First-principles data

| crystal | symmetry | theory | bulk modulus [GPa] | experimental value |
|---|---|---|---|---|
| titanite (calcium titanium silicate) | C2/c | LDA, Reuss's bound, as under hydrostatic pressure | 133 | bulk modulus 131.4 GPa (titanite structure, A2/a, isothermal, high-pressure phase, fit to data above 3.6 GPa, K' fixed at 4, high-pressure X-ray diffraction) |
| hexagonal indium(III) nitride | - | PET-OMAD, Reuss's bound at 300 K, on a structure that the potential relaxed and DFT didn't | 129 | bulk modulus 125.5 GPa (wurtzite, fitted with unusually high pressure derivative 12.7, angle-dispersive X-ray diffraction) |
| triclinic CuWO4 | P-1 | r²SCAN+U | 125 | bulk modulus 139 GPa (triclinic cuproscheelite, high-pressure powder x-ray diffraction) |
| hexagonal close-packed titanium | - | rVV10 | 115 | bulk modulus 105 GPa (hexagonal) |
| iron monoaluminide | Pm3̄m | vdW-DF3-opt2 | 185 | bulk modulus 150 GPa (B2) |
| rhombohedral bismuth | R3̄m | PBE0 | 31 | bulk modulus 31.5 GPa (300 K) |
| ZnSO₄·7H₂O | P2₁2₁2₁ | LDA | 36 | - |
| metallic lead | Fm3̄m | r²SCAN | 45 | bulk modulus 45.8 GPa |
| cadmium silicon phosphide | I4̄2d | PBE+D3 | 82 | bulk modulus 97 GPa (chalcopyrite) |
| cubic BaF2 | Fm-3m | optB88-vdW | 60 | bulk modulus 58.1 GPa (298 K, ultrasonic pulse superposition) |
| orthorhombic OsB2 | Pmmn | PET-OMat, Reuss's bound at 300 K, on a structure that the potential relaxed and DFT didn't | 276 | bulk modulus 365 GPa (X-ray diffraction under pressure) |
| yttrium nickel borocarbide | I4/mmm | HSE | 194 | bulk modulus 200 GPa (298 K, compression under pressure) |
| B2 LaAg | - | GGA-PBEsol | 58 | bulk modulus 48.9 GPa (270 K, from measured elastic constants) |
| NaCl-type hafnium monocarbide | - | BLYP | 220 | bulk modulus 241 GPa (298 K) |
| Ta2AlC MAX phase | P63/mmc | rVV10 | 193 | bulk modulus 251 GPa (MAX phase) |
| rutile TiO2 | P42/mnm | MS2 | 230 | bulk modulus 224 GPa (rutile) |